Task: estimate the DFT (r2SCAN) result for Sc3Pd2Ag (space group P4/mmm).
Answer: wavelength of the dip in reflectivity 460 nm and dip reflectivity R_dip 22 %

Q: What does hybrid DFT (HSE06) give for Rb2MnFe(CN)6 (space group R-3m)?
A: The calculated energy band gap is 4.9 eV.

Q: What does DFT (r2SCAN) give for MoFe2Ni9 (space group P4/mmm)?
A: The 11 component of the elastic stiffness tensor in Voigt notation is 315 GPa, the 12 component of the elastic stiffness tensor in Voigt notation is 181 GPa, the 13 component of the elastic stiffness tensor in Voigt notation is 179 GPa, the 33 component of the elastic stiffness tensor in Voigt notation is 308 GPa, the 44 component of the elastic stiffness tensor in Voigt notation is 138 GPa and the 66 component of the elastic stiffness tensor in Voigt notation is 127 GPa.

Experiment gives Ag2WO4 (Fd-3m) a band gap of 3.21 eV (powder, diffuse reflectance).
Task: estimate the DFT (r2SCAN) result for silver(I) tungstate (space group Pnnm).
Answer: calculated direct gap Eg,dir with spin-orbit coupling included 1.81 eV